DFT results

[PET-OMat-S+D3(BJ) (machine-learned potential)] ordered BBr₀.₅I₂.₅ in Pm: formation energy = -0.41 eV per atom
[rigid-ion Morse (force field)] lithium oxide in P4₂/mnm, -1.2% biaxial strain parallel to (110): volume = 9.8 Å³ per atom [observed: unstrained Li2O (Fm-3m): volume 8.19 Å³/atom (diffraction)]